* alpha-LiGaO₂, -1% uniaxial strain along [0001]: GW (G0W0 from PBE) calculated direct gap E_g,dir 6.306 eV [observed: unstrained LiGaO2 (orthorhombic, Pna21): band gap 5.6 eV]
* Cs₂Cd₂Cl₃Br₃ [Pmm2]: MS2 (remark: doubtful) directionally averaged hole effective mass (harmonic mean) 0.771 m_0
* Ta₄V₃C₇ [R3̄m], +4.5% shear strain between [1-100] and [0001]: DFT-PBE mean NN distance 2.141 Å, d_min(V–first shell) 2.097 Å, distance from vanadium to the furthest atom in its first coordination sphere 2.199 Å
* rock-salt LaSe [Fm-3m]: DFT-PBEsol ρ 6.635 g/cm3, mean NN distance 3.010 Å, lattice parameter along the a axis 6.020 Å, average La-site bond length (6 nearest neighbors) 3.010 Å [observed: a = 6.063 Å (X-ray diffraction)]